Simulation summary

Compound; Space group; Case; Theory; Remark; Result; experiment
(11-20)-oriented GeSnSTe surface; R3m, No. 160; slab thickness = 6.3 Å; HSE06@PBE; -; calculated band gap 1.01 eV; -
Al6WTi; Cmmm, No. 65; neutral Ti monovacancy (V_Ti), 32-atom host supercell, chemical potentials taken from the elemental phases; optB88-vdW; doubtful: it includes the strain energy of another functional's geometry; formation energy 1.96 eV; -
(010)-oriented ordered Zr0.5Ti0.5Si2 surface; Amm2, No. 38; slab thickness = 5.4 Å; DFT-PBEsol; -; work function 4.44 eV; -
Al4CdMgO8; F-43m, No. 216; neutral O monovacancy (V_O) (next to 3 Al and 1 Mg), supercell of 28 atoms; HSE06@PBE; -; "calculated widest gap near the Fermi level 2.763 eV; calculated gap between filled and empty levels 2.763 eV"; -
(010)-oriented ordered W0.6Mo0.4 surface; Fmmm, No. 69; slab thickness = 6.8 Å; DFT-PBE; -; work function 4.79 eV; -
Al2CS; P3m1; -; HSE06@PBE; -; calculated band gap 2.59 eV; -
TiV3O8; C2/m; -; RPBE; doubtful: it includes the strain energy of another functional's geometry; formation energy -2.31 eV/atom; -
CoPtSi2; Pmc21; (010) surface, 11.8 Å film; DFT-PBEsol; -; density of states within about 0.2 eV of the Fermi level 0.308 states/eV per atom; -
(11-20)-oriented Al4InP3As2 surface; R3m, No. 160; slab thickness = 8.0 Å; DFT-PBE; -; "mean distance to the nearest neighbour 2.394 Å; distance between the film's outermost nuclei 6.873 Å; shortest distance between two atoms 2.335 Å"; -
AlYF6; P4/mmm, No. 123; -; DFT (r2SCAN); -; mean electron effective mass 0.61 m_e; -
calcite-type FeBO3; R-3c; neutral B-on-Fe antisite, 40-atom cell; PW91+U; -; "net spin moment of the cell 5 μB; largest spin moment on one atom 4.250 μB"; -
GeSb2STe3; R3m, No. 160; neutral Ge-on-Te antisite defect (Ge_Te) (next to 6 Sb), 28-atom host supercell, chemical potentials taken from the elemental phases; MACE-MPA-0 (machine-learned potential); doubtful: it includes the strain energy of another functional's geometry; formation energy 1.16 eV; -
Sn2SiGe3N8; Pm, No. 6; -; DFT-PBEsol; doubtful; hole mass (harmonic mean over directions) 2.479 m_e; -
In6PAs5; Pm; -; PET-MAD-S 1.6 (machine-learned potential); -; volume 27.9 Å³/atom; -
indium monoselenide; Pnnm, No. 58; -; SCAN; doubtful: it includes the strain energy of another functional's geometry; formation energy -0.58 eV/atom; InSe (R3m): formation enthalpy = -118 kJ/mol (at 298 K)
Co2NbTi; P4/mmm, No. 123; -; DFT-PBEsol; -; volume 13.4 Å³/atom; -
TiZrSrBaO6; F-43m, No. 216; -; DFT (LDA); doubtful; hole mass (harmonic mean over directions) 1.196 m_e; -
(10-10)-oriented molybdenum monocarbide surface; P6_3/mmc, No. 194; slab thickness = 7.5 Å; PW91; -; work function 4.59 eV; MoC (phase not stated): work function = 3.8 eV
WC-type niobium nitride; P-6m2, No. 187; Nb-site Zr (Zr_Nb), on 1 of 18 sublattice sites; DFT-PBEsol; -; substitution energy -0.28 eV; -
Cu3Ba2LuO6; P4/mmm, No. 123; neutral O monovacancy (V_O) (5-fold site), supercell of 48 atoms; DFT (r2SCAN); -; density of states within about 0.4 eV of the Fermi level 0.192 states/eV per atom; -
Al2NiRu; P4/mmm, No. 123; -; DFT-PBE; -; "lattice constant a 3.003 Å; lattice constant c 5.721 Å"; -
MoWS2Se2; Pm, No. 6; 2D form, 2L; rev-vdW-DF2; doubtful; ionization energy 4.74 eV; -
Ni3Fe; I4/mmm; (100) surface, 7.0 Å film; DFT-PBEsol; -; "density of states within about 0.2 eV of the Fermi level 1.103 states/eV per atom; spin polarisation near the Fermi level -68.73 %; largest spin moment on one atom 2.973 μB"; -
Pt2Rh; P-3m1, No. 164; Rh-site Au (Au_Rh), biaxial ε∥ = +1.5% in (0001) ({111} in cubic indices), 1/9 substitution; DFT-PBE; -; "lattice constant a 2.819 Å; lattice constant c 6.730 Å; mean distance from the doped site to its 12 nearest neighbours 2.816 Å; change in volume per atom 0.652 %"; -
La3BiAl4O12; Im-3m; -; HSE06@PBE; -; calculated band gap 5.74 eV; -
AlGaO3; R32; neutral H interstitial, 40-atom cell, from the pure elements; revPBE; doubtful: it includes the strain energy of another functional's geometry; formation energy 3.82 eV; -
(0001)-oriented C40 chromium disilicide surface; P6_222, No. 180; slab thickness = 10.5 Å; LAK; doubtful: it includes the strain energy of another functional's geometry; surface energy 1.92 J/m2; -
InGaAl2Sb3As; Pm; -; DFT-PBEsol; -; "longitudinal speed of sound in a polycrystal 4.245 km/s; transverse speed of sound in a polycrystal 2.338 km/s; elastic Debye temperature 253.1 K"; -
2H-tantalum disulfide; P6_3/mmc, No. 194; -; PBE+D3(BJ); -; density of states within about 0.2 eV of the Fermi level 0.746 states/eV per atom; -
spinel silicon nitride; -; Si-site Bi (Bi_Si) (6-fold site), on 1 of 12 sublattice sites; GFN1-xTB (tight binding); doubtful; calculated widest gap near the Fermi level 2.011 eV; undoped Si3N4 (Fd-3m): band gap = 5.05 eV
(110)-oriented V4Ta surface; C2/m, No. 12; slab thickness = 8.1 Å; DFT-PBE; -; surface energy 2.45 J/m2; -
lithium iodide; -; (110) slab, thickness ≈ 11 Å; HSE06@PBE; -; electron affinity 1.94 eV; -